Simulation summary

Formula & Symmetry & System & experimental value & Functional & Remark & Result \\
\hline
MnCN2 (manganese carbodiimide) & R-3m & - & band gap = 3.4 eV (powder, 295 K, N K-edge X-ray emission and absorption) & PBEsol & - & calculated Eg 0.65 eV \\
ordered Ge0.5Sn0.5 & Pmma & on the lattice of SiSn & - & WC & - & DOS within ~0.2 eV of EF 0.065 states/eV per atom \\
ordered Hg0.5Zn0.5Se & Cm & - & - & HSE06 & - & calculated Eg 0.92 eV \\
magnesite (magnesium carbonate) & - & at 15 GPa & MgCO3 (R-3c) at ambient pressure: highest zone-centre phonon = 1446 cm⁻¹ (single crystal, Raman) & PET-OMAD-S (machine-learned potential) & without LO-TO splitting & top zone-centre optical mode 1500 cm-1 \\